{"compound": "SiGe", "space_group": "Imm2", "system": "-2% biaxial strain in the (001) plane", "method": "Tersoff (force field)", "softest optical mode frequency at q = 0 (negative if unstable) [cm⁻¹]": 112.4}
{"compound": "ferberite (FeWO4)", "space_group": "P2/c", "system": "spins alternating (001) planes", "experimental value": "FeWO4 (P2/c): ordered moment = 4.75 μB (for Fe, 30 K, neutron powder diffraction)", "method": "DFT-r2SCAN", "largest on-site spin moment [Bohr magnetons]": 3.610}
{"compound": "CuSeS", "space_group": "Pca2₁", "method": "PBEsol+D3(BJ)", "density of states within about 0.4 eV of the Fermi energy [states/eV per atom]": 0.563}
{"compound": "Cd₄SSe₂Te", "space_group": "Pm", "method": "DFT-PBEsol", "formation energy from the elements [eV/atom]": -0.51}
{"compound": "fluorite HfH₂", "experimental value": "HfH2 (I4/mmm): formation enthalpy = -133 kJ/mol (298 K)", "method": "PET-OMat-S (machine-learned potential)", "formation energy from the elements [eV/atom]": -0.50}
{"compound": "CoCl₂", "system": "two-dimensional (2D) nanosheet, +0.5% uniaxial strain in its plane, at right angles to a shortest lattice vector", "method": "DFT-PBE", "valence band maximum below the vacuum level [eV]": 6.28}
{"compound": "Ag₃Li₃Sn₂", "space_group": "Pmm2", "method": "PET-OMAD-S (machine-learned potential)", "softest optical mode frequency at q = 0 (negative if unstable) [cm⁻¹]": 75.18}
{"compound": "chalcopyrite AgAlTe₂", "experimental value": "volume = 29.31 Å³/atom (diffraction)", "method": "rev-vdW-DF2", "volume per atom [Å³/atom]": 31.3}
{"compound": "PtNiGe2", "space_group": "P21/m", "method": "optB88-vdW", "density of states within about 0.2 eV of the Fermi energy [states/eV per atom]": 0.380}
{"compound": "TaW", "space_group": "Cmmm", "system": "-1.5% uniaxial strain along [001]", "method": "DFT-PBEsol", "volume per atom [Å³/atom]": 16.5}
{"compound": "zincblende CdTe", "space_group": "F4̄3m", "experimental value": "highest zone-centre phonon = 141 cm⁻¹ (Raman scattering)", "method": "DFT-PBE", "remark": "without LO-TO splitting", "highest-frequency Γ mode without LO–TO splitting [cm⁻¹]": 130}
{"compound": "PtGa₄", "space_group": "Fmmm", "method": "DFT-PBEsol", "volume per atom [Å³/atom]": 18.0}
{"compound": "ThIrAl", "space_group": "P6̄2m", "method": "DFT-PBEsol", "volume per atom [Å³/atom]": 20.1}
{"compound": "W2C", "space_group": "P-31m", "system": "+3% biaxial strain in the (0001) plane", "experimental value": "unstrained W2C (β): density = 17.2 g/cm³; unstrained W2C (ε-Fe2N type, P-31m): a = 5.19, c = 4.724 Å (powder, neutron diffraction)", "method": "DFT-r2SCAN", "cell length a [Å]": 5.391, "length of lattice vector c [Å]": 4.614, "volumetric mass density [g/cc]": 16.29, "average nearest-neighbor distance ⟨d_NN⟩ [Å]": 2.130, "minimum distance from W to its nearest neighbors [Å]": 2.127, "maximum distance from W to its first-shell neighbors [Å]": 2.142}
{"compound": "SnSiO4", "space_group": "Cmmm", "method": "DFT-r2SCAN", "softest optical mode frequency at q = 0 (negative if unstable) [cm⁻¹]": 150.4, "mean electronic dielectric constant ε_∞": 3.742}
{"compound": "CdSn₅O₆", "space_group": "P4mm", "method": "PBE+D3(BJ)", "volume per atom [Å³/atom]": 17.6}